Simulation summary

PET-OMat-S+D3(BJ) (machine-learned potential) gives Sc5Ga2N7 in R-3m (+1% biaxial strain in the (0001) plane) a volume of 10.9 Å³ per atom.

PBE predicts that Mn2Ti in #194 ((0001) biaxial strain, ε = -2.4%) has a volume of 12.4 Å³ per atom. Measurements on unstrained Mn2Ti (P63/mmc) find a volume of 13.38 Å³/atom (diffraction).

PET-MAD-S 1.6 (machine-learned potential) gives CCaFKO3 in #187 a volume of 14.2 Å³ per atom. Experiment gives it a volume of 14.34 Å³/atom (295 K, diffraction).

PBEsol predicts that cubic CdTe in #216 (remark: doubtful) has a volume of 33.9 Å³ per atom. In the lab, CdTe (F-43m) shows a volume of 34.01 Å³/atom (diffraction).

r2SCAN predicts that rutile-type O2Ru ((001) biaxial strain, ε = +2.4%) has a volume of 10.7 Å³ per atom. Experimentally, unstrained O2Ru (P42/mnm) has a volume of 10.46 Å³/atom (diffraction).

PET-MAD-S 1.6 (machine-learned potential) gives O6Os2Rb beta-pyrochlore (-1.5% uniaxial deformation along [001]) a volume of 14.2 Å³ per atom. Experimentally, unstrained O6Os2Rb (Fd-3m) has a volume of 14.34 Å³/atom (2 K, diffraction).

LDA gives Sn2CSi5 in Cmm2 (-2% uniaxial strain along [100]) a volume of 19.7 Å³ per atom.

PBEsol gives La3O7Ta in #20 a volume of 14.9 Å³ per atom.

PBEsol predicts that C5Hf2Nb2Ta in #12 has a volume of 11.4 Å³ per atom.

AM05 gives TiNbN2 in C2/m (+1.5% uniaxial strain along [010]) a volume of 10.0 Å³ per atom.

GFN1-xTB (tight binding) predicts that SSe3W2 in #8 ((001) biaxial strain, ε = +2.4%) has a volume of 19.0 Å³ per atom.

PBEsol gives Cu2NiZn in #123 (pressure: 6 GPa) a volume of 11.1 Å³ per atom. In the lab, Cu2NiZn (P4/mmm) at ambient pressure shows a volume of 12.01 Å³/atom (diffraction).

PW91 gives cubic double perovskite Ba2O6ScTa (P4/mmm-ordered, unlike-pair fraction 100%) a volume of 14.2 Å³ per atom.

Stillinger-Weber (force field) gives CdZn5S4Se2 in P3m1 (+1.6% uniaxial strain along [1-100]) a volume of 21.7 Å³ per atom.

PBE gives CaPbTi2O6 in P4/mmm (at 2 GPa) a volume of 12.0 Å³ per atom.

PBEsol predicts that Ge3N4 in #159 ((11-20) biaxial strain, ε = +3%) has a volume of 12.9 Å³ per atom.

PBEsol gives GeSnTe2 in #8 a volume of 28.6 Å³ per atom.

PBE+D3(BJ) predicts that S5Se3Sn4 in #156 ((0001) biaxial strain, ε = +2.4%) has a volume of 24.3 Å³ per atom.

PET-OMat-S (machine-learned potential) gives B3 OZn (+1.5% uniaxial deformation along [111]) a volume of 12.5 Å³ per atom. Experimentally, unstrained OZn (P63mc) has a volume of 11.90 Å³/atom (298 K, diffraction).

MACE-MPA-0 (machine-learned potential) predicts that GeHfO3 in #221 has a volume of 13.8 Å³ per atom.

LDA gives CsCl in Pm-3m (-3% biaxial strain in the (110) plane) a volume of 30.2 Å³ per atom. Experimentally, unstrained CsCl (Pm-3m) has a volume of 35.04 Å³/atom (diffraction).

PBEsol predicts that Li2IrIn in F-43m has a volume of 15.2 Å³ per atom. When Li2IrIn (Fm-3m) is measured, the volume is 17.01 Å³/atom (diffraction).

PET-MAD-S 1.6+D3(BJ) (machine-learned potential) predicts that Mo4SSe7 in #6 ((001) biaxial strain, ε = +1.5%) has a volume of 20.9 Å³ per atom.

PET-OMat-S (machine-learned potential) gives omega-phase Nb a volume of 18.7 Å³ per atom. Measurements on Nb (Im-3m) find a volume of 18.07 Å³/atom (diffraction).

PET-MAD-S 1.6+D3(BJ) (machine-learned potential) predicts that LuSc5Ta2O14 in C2 (+2.4% biaxial strain in the (001) plane) has a volume of 11.9 Å³ per atom.

CHGNet 0.3.0 (machine-learned potential) gives NaNbO3 in Pnma a volume of 12.3 Å³ per atom. In the lab, NaNbO3 (Pbcm) shows a volume of 11.89 Å³/atom (diffraction).

PET-MAD-S 1.6 (machine-learned potential) gives Pb2HfNbO6 in P4/mmm a volume of 13.7 Å³ per atom.

PBEsol predicts that Ge3Si3N8 in C2 has a volume of 10.4 Å³ per atom.

PET-OMat-S (machine-learned potential) gives BrIn2Ni3P in #160 ((0001) biaxial strain, ε = +2%) a volume of 17.6 Å³ per atom.

PBE gives Co5Fe3 in #25 (-1.5% uniaxial deformation along [001]) a volume of 11.3 Å³ per atom.

PBE gives Ga4B3P7 in Cm (+3% uniaxial strain along [001]) a volume of 16.8 Å³ per atom.

SevenNet-0 (machine-learned potential) predicts that NbO4Y in #115 (pressure: 20 GPa) (remark: doubtful) has a volume of 10.6 Å³ per atom. In experiments on NbO4Y (C2/c) at ambient pressure, the volume is 12.36 Å³/atom (diffraction).